Formula  Space group  Case  Method  Remark  Result  experimental value
Ca2SrP2O8  R-3m  +3.6% uniaxial strain along [0001]  vdW-DF-cx  -  electron effective mass 1.63 m_e  -
monoclinic Cs₃Bi₂  C2/c  -  DFT-PBE  -  average volume per atom 54 Å³ per atom  volume 50.91 Å³/atom (293 K, diffraction)
hcp cadmium metal  -  -  PET-OMAD-S (machine-learned potential)  -  min. optical phonon freq. at Γ (imag. as negative) 31.75 1/cm  -
LiIn  Fd-3m  -  DFT-PBE  -  N(E) within ~0.2 eV of E_F 0.208 states/eV per atom; mean Fermi speed 6.283 10⁵ m/s  -
Cs6CuAgO2  P-6m2  -1.5% biaxial strain in the (0001) plane, other dimensions held  DFT-PBEsol  -  electron effective mass 0.51 m_e  -
cubic gallium antimonide  Pm3̄m  -  DFT-PBEsol  -  N(E) within ~0.2 eV of E_F 0.525 states/eV per atom; mean Fermi speed 12.69 10⁵ m/s  -
orthorhombic GeSi₅  Pmma  pressurized to 1.5 GPa  DFT-PBE  -  lattice parameter a 11.65 Å; lattice parameter b 3.882 Å; c 5.481 Å; theoretical density 2.854 g/cm³; average nearest-neighbor distance 2.364 Å; d_min(Ge–first shell) 2.402 Å  -
tetragonal Mn₃Ru₃In₂C₂  P4mm  -  MACE-MPA-0 (machine-learned potential)  without LO-TO splitting  highest Γ-point phonon frequency 529 1/cm  -
Ba2CaOsO6  Fm-3m  -  DFT-PBE  not the ground state  net magnetization 0.2 μB per atom  -
CsCl-type PdMg  -  -  LDA (VWN)  -  calculated energy gap 0.0 eV  -
monoclinic RbAu₃S₂  C2/m  -  HSE06@PBE  -  calculated energy gap 2.1 eV  -
trigonal MgCdZn₂O₄  P3m1  P3m1 ordering, 20% unlike pairs  DFT-PBEsol  -  lattice parameter a 3.309 Å; c 10.86 Å; theoretical density 5.346 g/cm³; average nearest-neighbor distance 1.990 Å  -
monoclinic AuAlSb₄O₁₂  P2/m  -  SevenNet-l3i5 (machine-learned potential)  -  E_f -1.3 eV/atom  -
triclinic Al₅GaAs₄Sb₂  P1  biaxially strained by -1% in the (100) plane  DFT (LDA)  -  orientationally averaged effective hole mass (harmonic average) 0.166 m_e  -
monoclinic InGa₅As₃Sb₃  Cm  -  DFT-PBEsol  -  average volume per atom 26 Å³ per atom  -
monoclinic W₂MoSi₄Ge₂  C2  -3.6% biaxial strain parallel to (001), zero out-of-plane strain  DFT-PBE  -  average nearest-neighbor distance 2.563 Å; d_min(W–first shell) 2.573 Å; d_max from W to its first coordination shell 2.639 Å  -
TiMo3Fe8  P3m1  -  DFT-PBE  doubtful: it includes the strain energy of another functional's geometry  E_f 0.0 eV/atom  -
tetragonal MnFeNi₆  P4/mmm  biaxially strained by +1.6% in the (001) plane  DFT-PBE  -  average volume per atom 11 Å³ per atom  -
orthorhombic InGaAsSb  Pmm2  biaxially strained by -1.5% in the (001) plane  DFT-PBEsol  -  min. optical phonon freq. at Γ (imag. as negative) 45.03 1/cm  -
SnZn3O4  Cm  -  DFT-PBE  doubtful: it includes the strain energy of another functional's geometry  E_f -1.2 eV/atom  -
monoclinic Pb₂ZrGeN₄  Cm  -3% biaxial strain parallel to (100), zero out-of-plane strain  DFT-PBEsol  -  average nearest-neighbor distance 1.982 Å; d_min(N–first shell) 1.818 Å; d_max from N to its first coordination shell 2.281 Å  -
Pd5InAs  P4/mmm  -  PW91  -  N(E) within ~0.2 eV of E_F 0.182 states/eV per atom  -
trigonal In₂GaAlSb₄  P3m1  biaxially strained by +1.2% in the (0001) plane  DFT-PBEsol  -  average volume per atom 32 Å³ per atom  -
Al2B4N5P  Cm  at 1.5 GPa  rVV10  -  average volume per atom 12 Å³ per atom  -